DFT results

K3BAs2 [C2/c]
functional: r²SCAN
calculated bandgap: 1.84 eV

Li2ZnSi(110) surface [F-43m], 6.3 Å thick film
functional: r²SCAN
calculated bandgap: 0.00 eV

LaNiO6I(11-20) surface [P312], 7.8 Å thick film
functional: HSE06
calculated bandgap: 1.99 eV

GaAl4N5(001) surface [Immm], 21.7 Å thick film
functional: GGA-PBEsol
calculated bandgap: 1.17 eV

IrPdCoNiSi2 [Pmm2]
functional: HSE12
calculated bandgap: 0.00 eV

BaMnP2S8(10-10) surface [P-3], 10.0 Å thick film
functional: GGA-PBEsol
calculated bandgap: 0.45 eV

HgZn4STe4(100) surface [Imm2], 8.5 Å thick film
functional: HSE06
calculated bandgap: 2.41 eV

Ti4C3O [Pm-3m]
functional: HSE06
calculated bandgap: 0.00 eV

La4Fe4Si5Ge3 [Cm]
functional: HSE06
calculated bandgap: 0.00 eV

Nb2CN [P3m1], (11-20) surface, 7.7 Å film
functional: HSE06
calculated bandgap: 0.00 eV

MgAl2SnAs4 [I-42m]
functional: HSE06
calculated bandgap: 1.97 eV

LaPtPdAl2 [P4/nmm]
functional: HSE12s
calculated bandgap: 0.00 eV

AuCuZn2(100) surface [Pmmn], 11.0 Å thick film
functional: HSE06
calculated bandgap: 0.00 eV

Bi2Sb4SeTe8 [Cm], sheet, 1 layer
functional: r2SCAN+D3(BJ)
calculated bandgap: 0.98 eV

Ga6P5As(10-10) surface [P31m], 11.6 Å thick film
functional: HISS
calculated bandgap: 2.38 eV

MgLa3Y2 [P4/mmm]
functional: HSE06
calculated bandgap: 0.00 eV

CsNiI3(10-10) surface [P6_3/mmc], 20.5 Å thick film
functional: HSEsol
remark: not the ground state
calculated bandgap: 2.37 eV
measured: bulk CsNiI3 (P63/mmc): optical gap = 1.47 eV (powder, diffuse reflectance)

orthorhombic-II zirconium dioxide
functional: HSE06
calculated bandgap: 4.41 eV
measured: ZrO2 (phase not stated): band gap = 5.8 eV

TaFe2Pt [I-4m2]
functional: r²SCAN
calculated bandgap: 0.00 eV

RbCrSe2 [R3m], (11-20) surface, 7.6 Å film
functional: HSE06
calculated bandgap: 1.14 eV

Ca4Nb4SnGe3 [Amm2]
functional: HISS
calculated bandgap: 0.00 eV

Y2Rh2Zn [Immm]
functional: HSE03
calculated bandgap: 0.00 eV

TiCu2(10-10) surface [P6/mmm], 7.3 Å thick film
functional: GGA-PBEsol
calculated bandgap: 0.00 eV

Ra2SH2 [I4/mmm]
functional: HSE06
calculated bandgap: 3.19 eV